According to MACE-MPA-0 (machine-learned potential), PdAu₂Cu₉ in P3̄m1 has a V/N of 13.4 Å³ per atom.
According to DFT-PBEsol, TiRh₂Ga in P4/mmm has a ρ × λ (directional average) of 9.398 10⁻¹⁶ Ω m², a ρλ figure of merit for basal-plane transport of 11.23 10⁻¹⁶ Ω m², an out-of-plane (c-axis) ρλ product of 7.089 10⁻¹⁶ Ω m², a Poisson's ratio νH in the Hill approximation of 0.341, a polycrystalline P-wave velocity of 5.701 km/s and a vt (polycrystal) of 2.802 km/s.
At the r²SCAN+D3(BJ) level, CaLaPd₂As₂ in P3̄m1 (+2.4% strain applied along the [112̄0] axis) (remark: doubtful) shows an E_strain of 3.611 meV per atom.
At the DFT-r2SCAN level, Mg₃GaO in Pm3̄m shows a DOS near EF (about ±0.2 eV) of 0.262 states/eV per atom, a Drude ħω_p (rms average over x, y and z) of 6.012 eV and a ρ × λ (directional average) of 12.68 10⁻¹⁶ Ω m².
According to DFT-r2SCAN, BaMgOS in P6₃mc has an effective mass of electrons of 0.32 mₑ.
At the DFT-HSE06 level, TaPt₂ in Immm (remark: without LO-TO splitting) shows a highest phonon wavenumber at q = 0 (without LO–TO splitting) of 175 1/cm.
According to PET-MAD-S 1.6 (machine-learned potential), RbPbSbBr₄Cl₂ in C2 has a vt (polycrystal) of 0.919 km/s and a Debye temperature from elastic constants of 90.88 K.
According to DFT-r2SCAN, ordered CaSn₀.₅Ge₀.₅Se₂ in P2/m (-1.5% (001) biaxial strain) has a calculated band gap of 1.29 eV.
According to DFT-HSE06, TaNbMn in Imma (remark: doubtful; without LO-TO splitting) has a highest phonon wavenumber at q = 0 (without LO–TO splitting) of 353 1/cm.
At the BEEF-vdW level, hexagonal Sb2Te in P-3m1 (remark: without LO-TO splitting) shows a highest phonon wavenumber at q = 0 (without LO–TO splitting) of 169 1/cm. When Sb2Te (P-3m1) is measured, the highest zone-centre phonon is 162 cm⁻¹ (film, Raman at room temperature).
At the HSE12 level, GeSi₂ in P3̄m1 (-1.5% (0001) biaxial strain) shows a calculated lowest direct band-gap energy E_dir of 2.425 eV.
At the r²SCAN+SOC level, famatinite Cu₃SbS₄ (+2.4% (100) biaxial strain, out-of-plane dimension fixed) shows a calculated band gap of 0.00 eV. In experiments on unstrained Cu3SbS4 (famatinite, I-42m), the band gap is 0.74 eV (298 K).
According to r²SCAN+D3(BJ)-ATM, Sr₃Ti₂SnO₉ in P3̄m1 has an E_form of -3.17 eV atom⁻¹.
According to DFT-PBEsol, α-cristobalite germania in P4₁2₁2 (-1.5% (100) biaxial strain, out-of-plane dimension fixed) has a frequency of the lowest Γ-point optical mode (negative values denote imaginary frequencies) of 71.36 1/cm, an orientationally averaged electronic relative permittivity εr,∞ of 3.041 and a long-wavelength index of refraction (isotropic average) of 1.744. As measured, unstrained GeO2 (P42/mnm) has an electronic permittivity of 4.4 (along c). As measured, unstrained GeO2 (amorphous) has a refractive index of 1.6 (glass).
At the MACE-MPA-0 (machine-learned potential) level, ordered PdIn₀.₅Al₀.₅ in P4/mmm shows a V/N of 16.2 Å³ per atom.
At the PET-OMat-S+D3(BJ) (machine-learned potential) level, rock-salt zinc(II) oxide in Fm3̄m shows a direction-averaged lattice contribution to the thermal conductivity at room temperature of 8.343 W/mK and a direction-averaged lattice contribution to the thermal conductivity at room temperature with every element isotopically pure of 8.434 W/mK. When ZnO (wurtzite, P63mc) is measured, the thermal conductivity is 60 W/(m K) (300 K).